DFT results

With PBE, we obtain for a freestanding sheet of SnCuO2 (uniaxially strained by -1.6% along a shortest lattice vector) (remark: doubtful) a density of electronic states g(E) within roughly 0.2 eV on either side of the Fermi level of 0.233 states/eV per atom. With HSE06, we obtain for a freestanding sheet of CoCl2 (under an in-plane biaxial strain of +2.4%) a highest spin moment of any atom of 2.690 μB. Calculations on Co3Al4 (C2/m) with PBE yield a cell volume per atom of 14.2 Å^3/atom. Calculations on LaYO3 (P3m1) with HSE06@PBE yield a computed electronic band gap of 5.93 eV. With PBEsol, we obtain for CeLaH4 (No. 166) a net magnetization of 0.14 μB/atom. With PBEsol, we obtain for Ga3NAs2 (No. 156) (in the unit cell of Ga3NSb2) an average nearest-neighbor distance ⟨dNN⟩ of 2.308 angstrom and a mean bond length between the As site and its 4 nearest neighbours of 2.544 angstrom. In the lab, TiO2 (anatase, I41/amd) shows a smallest direct gap of 3.5 eV. With PBEsol, we obtain for baddeleyite-type TiO2 a computed min. direct gap of 2.279 eV. With r2SCAN, we obtain for CoAu2F8 (P21/c) a highest spin moment of any atom of 2.770 μB. Calculations on 1T-HfSe2 (biaxially strained by +3% in the (0001) plane) with CHGNet 0.3.0+D3(BJ) (machine-learned potential) (remark: without LO-TO splitting) yield a top zone-centre optical mode of 208 cm^-1. Calculations on Co2IrAg (Pmm2) with LDA yield a computed electronic band gap of 0.00 eV. With PBEsol, we obtain for In2GaAlO6 (No. 146) (under 6 GPa pressure) an orientationally averaged effective hole mass (harmonic average) of 1.918 m0. With PBEsol, we obtain for TbAg2Ga (Fm-3m) (-0.8% uniaxial strain along [001]) a ρ of 9.649 g/cc, an average nearest-neighbor distance ⟨dNN⟩ of 2.918 angstrom, a minimum distance from Ga to its nearest neighbors of 2.918 angstrom, a maximum first-shell bond length around gallium of 2.918 angstrom and a mean strain normal to the load axis of 0.363 %. With PBEsol, we obtain for LiBiO3 (No. 167) (remark: without LO-TO splitting) a top zone-centre optical mode of 620 cm^-1. As measured, NaMnAs (P4/nmm) has a = 4.213, c = 7.096 Å (high-resolution X-ray diffraction) and a density of 4.09 g/cm³ (Cu2Sb type, measured density). Calculations on NaMnAs (No. 129) with PBE yield a lattice constant a of 4.106 angstrom, a cell length c of 7.098 angstrom, a ρ of 4.243 g/cc, an average nearest-neighbor distance ⟨dNN⟩ of 2.714 angstrom, a minimum distance from Na to its nearest neighbors of 3.081 angstrom and a maximum first-shell bond length around sodium of 3.570 angstrom. With r²SCAN+D3(BJ)-ATM, we obtain for TiVO4 (Pmn21) (remark: doubtful: it includes the strain energy of another functional's geometry) a total energy with respect to the I-4m2 structure of -22.73 meV per atom. Calculations on YAlN2 (No. 156) with LDA yield a me* of 0.30 m0. With PET-MAD-S 1.6+D3(BJ) (machine-learned potential), we obtain for NaLaZr2O6 (No. 121) (biaxially strained by -2% in the (001) plane) an energy relative to the unstrained structure of 10.41 meV per atom and an avg. in-plane stress (+ = tension) of -6.456 GPa. Calculations on PbIn9 (C2) (on the lattice of PbSn9) with PBEsol yield an average nearest-neighbor distance ⟨dNN⟩ of 3.071 angstrom and a mean bond length between the In site and its 6 nearest neighbours of 3.147 angstrom. With PBE, we obtain for HgZrNSb (No. 156) (remark: doubtful) a density of electronic states g(E) within roughly 0.2 eV on either side of the Fermi level of 0.187 states/eV per atom. Calculations on a freestanding sheet of AsGaSe2Te (under an in-plane biaxial strain of +4.5%) with PBEsol yield an average nearest-neighbor distance ⟨dNN⟩ of 2.632 angstrom, a vertical distance between the top and bottom atoms of 6.097 angstrom, a minimum distance from Ga to its nearest neighbors of 2.613 angstrom and a maximum first-shell bond length around gallium of 2.808 angstrom. Experiment gives Rb6OBr4 (R-3c) a volume of 36.95 Å³/atom (diffraction). With PBEsol, we obtain for Rb6OBr4 (No. 167) a cell volume per atom of 36.2 Å^3/atom. Calculations on Ba2TiSnO6 (No. 123) (biaxially strained by +2% in the (001) plane) with r2SCAN yield an εzz (z normal to the (001) plane) of -1.252 %. Calculations on PbGa2O4 (Ama2) with PBE0@PBE yield a computed min. direct gap of 5.637 eV. Calculations on Zr4Al3 (P6/mmm) (+2.4% biaxial strain in the (0001) plane, other dimensions held) with PBE yield a density of electronic states g(E) within roughly 0.2 eV on either side of the Fermi level of 0.507 states/eV per atom, an energy relative to the unstrained structure of 16.63 meV per atom and an avg. in-plane stress (+ = tension) of 5.673 GPa.